GGA-PBEsol run on zinc blende ZnS (No. 216) finished: a = 5.361 Å, crystal density = 4.201 g/cm3, average distance from each atom to its closest neighbor = 2.321 Å, average distance from S to its 4 nearest neighbors = 2.321 Å; vs observed: a = 5.43 Å (zinc blende), density 4.1 g/cm³ (sphalerite)
r²SCAN run on InAl2NAs2 (No. 119) finished: a = 3.824 Å, lattice constant c = 15.68 Å, crystal density = 4.819 g/cm3, average distance from each atom to its closest neighbor = 2.257 Å, minimum first-shell distance around In = 2.557 Å, longest In–neighbour distance in the first coordination sphere = 2.557 Å
GGA-PBEsol run on C54 TiSi2 finished: a = 4.758 Å, b-axis lattice constant = 8.170 Å, lattice constant c = 8.512 Å, crystal density = 4.177 g/cm3, average distance from each atom to its closest neighbor = 2.525 Å, minimum nearest-neighbour distance for Ti = 2.538 Å; vs observed: a = 4.8, b = 8.27, c = 8.55 Å (quoted from Rosenkranz and Frommeyer, on the paper's own axes), density 4.15 g/cm³ (orthorhombic, theoretical density)
GGA-PBEsol run on epsilon-TiH2 (No. 139) finished: a = 3.176 Å, lattice constant c = 4.139 Å, crystal density = 3.967 g/cm3, average distance from each atom to its closest neighbor = 1.895 Å, minimum first-shell distance around H = 1.895 Å, longest H–neighbour distance in the first coordination sphere = 2.246 Å; vs observed: a = 3.2, c = 4.27 Å (80 K), density 3.9 g/cm³ (tetragonal)